First-principles data

Bi6SeO12 (R-3) by hybrid DFT (HSE06) -> theoretical band gap 3.03 eV
Rb6PtTe2 (Immm) by DD-r2SCANH with spin-orbit coupling -> theoretical band gap 3.36 eV
Mg23OsMo8O48 (R3) by hybrid DFT (HSE06) -> theoretical band gap 1.36 eV
LiGeSe2 (P21/c) by hybrid DFT (HSE06) -> theoretical band gap 2.26 eV; vs experimental value: LiGeSe2 (P-1): band gap = 2.08 eV (UV-visible-NIR diffuse reflectance)
Ba2ThZrO6 (P21/c) by an optimally tuned hybrid with spin-orbit coupling -> theoretical band gap 5.85 eV
Cs5Y6CuSe12 (P21/m) by r2SCAN+rVV10 -> theoretical band gap 1.56 eV
Mg2TiO4 (Pnma) by hybrid DFT (HSE06) -> theoretical band gap 6.14 eV
BaNb2O6 (Pbam) by DFT (r2SCAN) -> theoretical band gap 3.09 eV; vs experimental value: BaNb2O6 (C2221): band gap = 3.77 eV (powder, diffuse reflectance)
InAlSi2Se6 (P4/mbm) by hybrid DFT (HSE06) -> theoretical band gap 1.60 eV
LiBe2BO4 (I-42m) by hybrid DFT (HSE06) -> theoretical band gap 8.62 eV
CsSbSe2 (P-1) by r2SCAN+rVV10 -> theoretical band gap 1.84 eV
Zn2ZrTiN4 (Pc) by HSEsol -> theoretical band gap 2.66 eV
La3In5O12 (Ia-3d) by DD-r2SCANH with spin-orbit coupling -> theoretical band gap 4.60 eV
SrBi2O6 (P-31m) by HSE06+D3 -> theoretical band gap 3.01 eV; vs experimental value: optical gap = 2.0 eV (diffuse reflectance)
Be4WN4 (R3m) by DFT (r2SCAN) -> theoretical band gap 1.95 eV
Zn2SnO4 (P4122) by hybrid DFT (HSE06) -> theoretical band gap 3.30 eV
Hf2Ni2Sn (P42/mnm) by DFT-PBEsol -> theoretical band gap 0.00 eV
Cu2ZnSnSe3S (P1) by DFT (r2SCAN) -> theoretical band gap 0.19 eV; vs experimental value: Cu2ZnSn(S0.25Se0.75)4 (alloy, kesterite, I-4): optical gap = 1.1 eV (film, solar cell absorber, S/(S+Se) ratio by EDS, external quantum efficiency)
Li4Zn2GaSbS8 (C2) by DD-r2SCANH with spin-orbit coupling -> theoretical band gap 3.03 eV
Bi8Mo7Se14S12 (P3) by r2SCAN+rVV10 -> theoretical band gap 0.50 eV
W2O5 (P2/m) by r2SCAN+U -> theoretical band gap 0.00 eV
FeCr2S4 (C2/m) by hybrid DFT (HSE06) -> theoretical band gap 1.58 eV
Rb2HgCd2Te4 (Ibam) by an optimally tuned hybrid with spin-orbit coupling -> theoretical band gap 2.16 eV
Bi2MgS4 (Fd-3m) by hybrid DFT (HSE06) -> theoretical band gap 2.31 eV
NiPdP4 (P2/c) by hybrid DFT (HSE06) -> theoretical band gap 0.55 eV
Ba3ZnO4 (Cmm2) by hybrid DFT (HSE06) -> theoretical band gap 2.29 eV
Mg35P (P-6m2) by DFT (r2SCAN) -> theoretical band gap 0.00 eV
CuAl2PN4 (I-4) by DFT (r2SCAN) -> theoretical band gap 2.42 eV
Cs2NaAs (Cmcm) by r2SCAN+rVV10 -> theoretical band gap 0.71 eV
Cu2BeSiSe2S2 (Pc) by hybrid DFT (HSE06) -> theoretical band gap 2.97 eV
Ti6VZn3Al18 (R-3) by DFT (r2SCAN) -> theoretical band gap 0.00 eV
SrAs2O6 (P63/mcm) by hybrid DFT (HSE06) -> theoretical band gap 5.69 eV